First-principles data

r2SCAN gives hexagonal V3Ga (vanadium-gallium) (P6_3/mmc) (cell parameters taken from V3Sn) a total magnetic moment per atom of 0.54 μB per atom.

vdW-DF-cx gives VSnTiS6 (Cm) a total magnetic moment per atom of 0.10 μB per atom.

LDA gives TlAgMnSnCl6 (R3) a total magnetic moment per atom of 0.50 μB per atom.

PBEsol gives rhombohedral Fe3Sn2 (R-3m) a total magnetic moment per atom of 1.19 μB per atom. As measured, Fe3Sn2 (R-3m) has a net moment of 1.26 μB/atom (roughly, at 5 K, by magnetometry, on a single crystal).

LDA+SOC predicts that tetragonal FeCoAl2 (P4/mmm) has a total magnetic moment per atom of 0.10 μB per atom.

optB88-vdW gives trigonal Mn2SeTe (P3m1) (cell parameters taken from Cd2SeTe) a total magnetic moment per atom of 2.50 μB per atom.

B3PW91 gives cubic TlMnF3 (thallium manganese fluoride) (Pm-3m) a total magnetic moment per atom of 0.00 μB per atom.

TM gives rhombohedral Pt4Ni3 (R3) (opposite spins on successive (0001) layers) a total magnetic moment per atom of 0.00 μB per atom.

HSEsol predicts that hexagonal FeSe (iron selenide) (P6_3/mmc) has a total magnetic moment per atom of 1.75 μB per atom.

PBEsol+SOC predicts that tetragonal MnCdNi2 (I4/mmm) has a total magnetic moment per atom of 0.00 μB per atom.

r2SCAN gives tetragonal Hf2MnPt9 (P4/mmm) (opposite spins on successive (001) layers) a total magnetic moment per atom of 0.00 μB per atom.

LDA predicts that monoclinic FeCo3Si2 (C2/m) (at a pressure of 10 GPa) has a total magnetic moment per atom of 0.53 μB per atom.